Simulation summary

Q: What does DFT-LDA give for dimanganese boride (space group #140) ((001) in-plane biaxial strain of +3%, no out-of-plane cell relaxation)?
A: The density of states within about 0.2 eV of the Fermi energy is 0.844 states/eV per atom.

Q: What does BLYP give for In2 Pd6 Sb1 Sn1 (space group #187) (remark: doubtful: it includes the strain energy of another functional's geometry)?
A: The formation energy is -0.24 eV/atom.

Q: What does vdW-DF-cx give for Rb2 Sn3 Te5 (space group #12)?
A: The formation energy is -0.57 eV/atom.

Task: estimate the DFT (r2SCAN) result for ordered Si₀.₅Sn₀.₅ (space group #186).
Answer: calculated VBM–CBM gap 0.65 eV

Task: estimate the hybrid DFT (HSE06) result for 27H-silicon carbide (biaxially strained by +0.5% in the (0001) plane).
Answer: atomic volume 10.4 A^3/atom
Experiment gives unstrained SiC (R3m) a volume of 10.35 Å³/atom (diffraction).

Q: What does DFT (r2SCAN) give for ordered Ga₂CS₀.₅Se₀.₅ (space group #82)?
A: The atomic volume is 16.4 A^3/atom.

Q: What does DFT (PBEsol) give for Ag1 Gd1 O1 Te1 (space group #129)?
A: The net magnetization is 1.75 μB/atom.

Task: estimate the OFR2 result for LaIrSi (space group P213) (at 1 GPa).
Answer: atomic volume 21.4 A^3/atom
As measured, LaIrSi (P213) at ambient pressure has a volume of 21.47 Å³/atom (diffraction).

Q: What does SCAN+rVV10 give for In7GaSe4S4 (space group P3m1) (at 1 GPa)?
A: The harmonic average of the effective mass of holes over crystal directions is 0.290 m_e.

Q: What does MACE-MPA-0 (machine-learned potential) give for Co5 Ge2 Ni2 Si2 (space group #156)?
A: The atomic volume is 11.8 A^3/atom.

Q: What does hybrid DFT (HSE06) give for Co3 Ni1 Pt1 (space group #160) (remark: doubtful: the cell isn't fully relaxed)?
A: The calculated VBM–CBM gap is 0.00 eV.

Task: estimate the rVV10 result for Ti4AlSiC2 (space group P-6m2).
Answer: calculated VBM–CBM gap 0.00 eV

Q: What does DFT (r2SCAN) give for magnesium metasilicate orthopyroxene (shear strain of +4.5% between the [010] and [001] directions) (remark: without LO-TO splitting)?
A: The highest phonon wavenumber at q = 0 (without LO–TO splitting) is 1152 cm⁻¹.
Measurements on unstrained MgSiO3 (Pbca) find a highest zone-centre phonon of 1152 cm⁻¹ (60 K, polarised infrared reflectance).

Q: What does hybrid DFT (HSE06) give for bismuth oxytelluride (space group #139) (uniaxial strain ∥ [110]: +0.5%)?
A: The atomic volume is 20.1 A^3/atom.

Q: What does r2SCAN0 give for Br1 Cl3 Mo1 O1 (space group #1)?
A: The calculated VBM–CBM gap is 2.56 eV.

Task: estimate the hybrid DFT (HSE06) result for Cu1 Na1 Se1 (space group #67).
Answer: strong-absorption edge at α = 10 × 10⁴ cm⁻¹ 3.981 eV, reflectivity R(λ = 589 nm) 15.53 %, n at 589 nm 2.301, 589 nm extinction coefficient 0.000, n at 193 nm 1.950 and 193 nm extinction coefficient 1.569